Simulation summary

Formula, Space group, Case, Theory, Volume [Å³ per atom], measured
LiBiO2, R-3m, -, MACE-MPA-0 (machine-learned potential), 14, LiBiO2 (Ibam): volume = 14.51 Å³/atom (diffraction)
CuCoF5, Pnma, -, PBE+U, 13, -
MnCd, Pm-3m, -, LDA, 15, -
cubic palladium diselenide, -, starting from the Pbca phase, r2SCAN+rVV10, 20, PdSe2 (Pbca): volume = 21.20 Å³/atom (diffraction)